With HISS, we obtain for triclinic ZnCdMnNbO6 [P1, triclinic] (no spin) a volume of 10.6 Å³ per atom.
With PBEsol, we obtain for tetragonal NaAlSiO4 [I-4, tetragonal] (I-4 order with 33% unlike pairs) a volume of 13.6 Å³ per atom. Experimentally, NaAlSiO4 (P32) has a volume of 13.44 Å³/atom (300 K, diffraction).
Calculations on orthorhombic FeRhPtAu5 [Pmm2, orthorhombic] with r2SCAN yield a volume of 16.2 Å³ per atom.
Calculations on tetragonal ErIrSi3 [I4mm, tetragonal] with SevenNet-l3i5 (machine-learned potential) yield a volume of 17.1 Å³ per atom.
With r²SCAN+D3(BJ), we obtain for orthorhombic CClF3 [Cmc21, orthorhombic] (remark: doubtful: two programs disagree under rVV10) a volume of 16.0 Å³ per atom.
With r2SCAN, we obtain for rhombohedral LaNa3Te3 [R-3, rhombohedral] a volume of 35.7 Å³ per atom.
With TM, we obtain for tetragonal Pb2SnSiSb4 [I-4, tetragonal] (at 4.5 GPa) a volume of 25.3 Å³ per atom.
With PBEsol, we obtain for tetragonal KLaZrSnO6 [P-42c, tetragonal] a volume of 13.5 Å³ per atom.
With PET-MAD-S 1.6 (machine-learned potential), we obtain for anti-K2NiF4-type Ca4Bi2O (+1.5% uniaxial strain along [100]) a volume of 26.6 Å³ per atom.
With r2SCAN, we obtain for rhombohedral BeCd3Te3S [R3m, rhombohedral] a volume of 29.1 Å³ per atom.
Calculations on monoclinic Cd3Hg2Se2Te3 [Cm, monoclinic] (+1.6% biaxial strain in the (001) plane) with PBEsol (remark: doubtful: it relaxed to a cell whose proportions differ from the given one's by over 8%) yield a volume of 32.6 Å³ per atom.
With SevenNet-l3i5 (machine-learned potential), we obtain for Ca3MgB16 [Pm] a volume of 9.7 Å³ per atom.
With PBEsol, we obtain for rhombohedral CoPd3Fe3 [R3m, rhombohedral] a volume of 12.9 Å³ per atom.
Calculations on rhombohedral BaCa3Rh6Cu2 [R3m, rhombohedral] (-2.4% uniaxial strain along [0001]) with r2SCAN yield a volume of 17.7 Å³ per atom.
Calculations on tetragonal Ru4FeAl3 [P4/mmm, tetragonal] (-1.5% uniaxial strain along [001]) with PET-OMat-S (machine-learned potential) yield a volume of 13.3 Å³ per atom.
With HSE06+D3, we obtain for trigonal Ga7AlTeSe7 [P3m1, trigonal] (+0.5% uniaxial strain along [1-100]) a volume of 25.9 Å³ per atom.
With PET-OMAD-S (machine-learned potential), we obtain for rhombohedral Zn3Al4Ga [R-3m, rhombohedral] a volume of 15.6 Å³ per atom.
Calculations on orthorhombic Cr2Pt2AgAu3 [Fmmm, orthorhombic] with r²SCAN+rVV10 yield a volume of 15.9 Å³ per atom.
Calculations on trigonal PbHgSSe [P3m1, trigonal] with PBEsol yield a volume of 31.1 Å³ per atom.
Calculations on monoclinic ordered SrMg0.5Cd1.5 [Cm, monoclinic] with HSE06 yield a volume of 30.4 Å³ per atom.
With PBEsol, we obtain for Sn6SiGe3 [Imm2] (at 2 GPa) a volume of 28.4 Å³ per atom.
With PBEsol, we obtain for CsVF6 [F-43m] a volume of 22.6 Å³ per atom.
Calculations on rhombohedral KInCl3 [R3, rhombohedral] with WC yield a volume of 31.1 Å³ per atom.
With PBEsol, we obtain for trigonal Au3CuIn2 [P3m1, trigonal] a volume of 18.1 Å³ per atom.